Computed values

According to DFT (r2SCAN), La2CoN2 (I4/mmm, #139) has an atomic volume of 17 Å³ per atom. At the DFT (r2SCAN) level, Ca3YAlSb4 (Pnma) (no spin) shows an E_form of -1.1 eV per atom. According to DFT (r2SCAN), ZnHfN (P1, #1) has a theoretical Eg of 0.0 eV. At the DFT (r2SCAN) level, Li5MgAl3TiF20 (Cmm2, #35) shows an atomic volume of 10 Å³ per atom. According to DFT (r2SCAN), Li2FeTe2 (C2/m, #12) has an E_form of -0.6 eV per atom. According to hybrid DFT (HSE06), CaGeP2 (I-42d, #122) has a theoretical smallest direct gap of 2.33 eV. According to DFT (r2SCAN), Y2Cu3 (Cmce) has a total magnetic moment per atom of 0.0 Bohr magnetons per atom. According to DFT (r2SCAN), RuOs2Ir (Amm2, #38) has an E_form of 0.0 eV per atom. According to DFT (r2SCAN), GdV (P4/nmm, #129) has a theoretical density of 7.28 g cm⁻³, a decomposition energy ΔEd (compound minus competing phases) of 182 meV atom⁻¹, an E_coh per atom of 4.16 eV per atom and a Fermi-level density of states of 0.92 per eV per atom. According to DFT (r2SCAN), Sb2Te3 (antimony tritelluride) (Pbcn, #60) has an atomic volume of 36 Å³ per atom. In experiments on Sb2Te3 (R-3m), the volume is 31.97 Å³/atom (302 K, diffraction). At the r2SCAN+U level, BaNiInO4 (P-1, #2) shows a theoretical density of 6.56 g cm⁻³ and a decomposition energy ΔEd (compound minus competing phases) of 165 meV atom⁻¹. According to r2SCAN+rVV10, NiFeAl2S5 (P63mc, #186) (remark: the magnetic order is undecided) has a highest magnetic moment on any atom of 3.36 μB, a magnetic polarization J of 0.14 T, a spin polarization ratio at the Fermi energy (absolute value) of 100 % and an energy change from FM to the most stable non-FM ordering of -98 meV per magnetic atom. At the hybrid DFT (HSE06) level, Y3IrO6 (R-3, #148) shows a theoretical smallest direct gap of 3.85 eV. At the DFT (r2SCAN) level, AgGaTe2 (I-42d) shows a theoretical smallest direct gap of 0.74 eV. Experiment gives it a band gap of 1.32 eV (chalcopyrite, direct). According to DFT (r2SCAN), Zr2Co2NiCuIn2 (P-4m2, #115) has a highest magnetic moment on any atom of 1.57 μB, a magnetic polarization J of 0.28 T, a spin polarization ratio at the Fermi energy (absolute value) of 11 % and an energy change from FM to the most stable non-FM ordering of 20.4 meV per magnetic atom. At the DFT (r2SCAN) level, the (101) surface of ZnGe4(NH3)2S9 (I212121) (remark: may be polar) shows a surface energy σ of 0.1 J m-2. According to r2SCAN+rVV10, Ag2ScCl7 (P-1, #2) has a theoretical density of 3.38 g cm⁻³, a decomposition energy ΔEd (compound minus competing phases) of 16 meV atom⁻¹ and an E_coh per atom of 3.31 eV per atom. At the PBEsol+DMFT at 600 K, paramagnetic level, ScVN2 (I41/amd, #141) shows a DMFT mass enhancement of 2.05, a coefficient of the T-linear electronic heat capacity per formula unit in DMFT of 11.1 mJ/(mol K²), a largest DMFT instantaneous on-site magnetic moment (z component) of 1.89 μB, a largest persistent on-site moment along one axis in the paramagnetic DMFT solution of 0.84 μB and a DMFT bandgap Eg in the PM phase of 0.0 eV. According to r2SCAN+rVV10, Mg3VN2Se2 (P21/m, #11) has an E_form of -1.2 eV per atom. According to r2SCAN+rVV10, Bi2Ga4O8(O2) (P21212, #18) has a theoretical density of 7.08 g cm⁻³, a decomposition energy ΔEd (compound minus competing phases) of 46 meV atom⁻¹ and an E_coh per atom of 4.59 eV per atom. According to r2SCAN+rVV10, Rb2PdSe2 (Immm, #71) has a total magnetic moment per atom of 0.0 Bohr magnetons per atom. At the DFT (r2SCAN) level, Li2NiSn (F-43m, #216) shows a rigidity modulus of 41 GPa and a Young's modulus of 102 GPa. According to r2SCAN+U, BeMn2F6 (C2/c, #15) has a highest magnetic moment on any atom of 4.23 μB, a magnetic polarization J of 0.00 T and an energy change from FM to the most stable non-FM ordering of -10 meV per magnetic atom. At the DFT (r2SCAN) level, Sr3Nb4O12 (Im-3) shows a bulk modulus B of 185 GPa.